{"compound": "L10 PtFe", "measured": "a = 2.722, c = 3.7 Å", "method": "GGA-PBEsol", "remark": "not the ground state", "unit cell dimension a [Å]": 2.700, "c-axis lattice parameter [Å]": 3.653}
{"compound": "InGa2N3", "space_group": "P3m1", "system": "Mn_Ga defect (site 3 of 4), 1 in every 12 substituted", "method": "GGA-PBEsol", "unit cell dimension a [Å]": 3.306, "c-axis lattice parameter [Å]": 16.12, "mean distance between the dopant and its 4 nearest neighbours [Å]": 1.985, "per-atom volume change ΔV/V0 [%]": 0.164}
{"compound": "marcasite-type FeP2", "space_group": "Pnnm", "measured": "a = 4.99 Å (oP6, on the paper's own axes), density = 5.12 g/cm³ (X-ray)", "method": "r²SCAN", "unit cell dimension a [Å]": 4.924, "unit-cell parameter b [Å]": 5.630, "c-axis lattice parameter [Å]": 2.716, "density [g cm⁻³]": 5.196, "mean nearest-neighbour (NN) spacing [Å]": 2.236, "smallest interatomic separation [Å]": 2.234}
{"compound": "SnPt2S6", "space_group": "P-3m1", "method": "PBE+D3(BJ)", "unit cell dimension a [Å]": 3.605, "c-axis lattice parameter [Å]": 15.32}
{"compound": "NbMoS4", "space_group": "C2/m", "method": "PBE+D3(BJ)", "unit cell dimension a [Å]": 24.37, "unit-cell parameter b [Å]": 3.232, "c-axis lattice parameter [Å]": 5.603, "density [g cm⁻³]": 4.901, "mean nearest-neighbour (NN) spacing [Å]": 2.416, "conventional-cell β [degrees]": 103.1}
{"compound": "CdZn2Se3", "space_group": "P3m1", "method": "GGA-PBE", "unit cell dimension a [Å]": 4.150, "c-axis lattice parameter [Å]": 10.24}
{"compound": "MnB2", "space_group": "P6/mmm", "measured": "a = 3.009, c = 3.037 Å (hexagonal)", "method": "GGA-PBEsol", "unit cell dimension a [Å]": 2.987, "c-axis lattice parameter [Å]": 2.884}
{"compound": "LaYAl2O6", "space_group": "R32", "method": "GGA-PBEsol", "unit cell dimension a [Å]": 5.310, "c-axis lattice parameter [Å]": 12.86}
{"compound": "EuGaAl2As", "space_group": "P3m1", "system": "Fe_Al defect (7-fold site), 1 in every 12 substituted", "method": "GGA-PBEsol", "unit cell dimension a [Å]": 4.158, "c-axis lattice parameter [Å]": 7.105, "mean distance between the dopant and its 7 nearest neighbours [Å]": 2.529, "per-atom volume change ΔV/V0 [%]": -1.424}
{"compound": "In3As2P", "space_group": "Cmc21", "method": "GGA-PBEsol", "unit cell dimension a [Å]": 12.73, "unit-cell parameter b [Å]": 7.350, "c-axis lattice parameter [Å]": 6.980, "density [g cm⁻³]": 5.341, "mean nearest-neighbour (NN) spacing [Å]": 2.576, "average distance d_avg from P to the 4 nearest atoms [Å]": 2.551}
{"compound": "SrAg4Sb2", "space_group": "R-3m", "measured": "a = 4.74, c = 25.029 Å (trigonal CaCu4P2-type, hexagonal setting, X-ray diffraction)", "method": "r²SCAN", "unit cell dimension a [Å]": 4.749, "c-axis lattice parameter [Å]": 25.35}
{"compound": "CuZnO2", "space_group": "P-4m2", "system": "Ga_Zn defect, 12.5% Ga doping, +1% biaxial strain in the (001) plane", "method": "LDA", "unit cell dimension a [Å]": 3.204, "c-axis lattice parameter [Å]": 8.659, "mean distance between the dopant and its 4 nearest neighbours [Å]": 1.860, "per-atom volume change ΔV/V0 [%]": 0.402}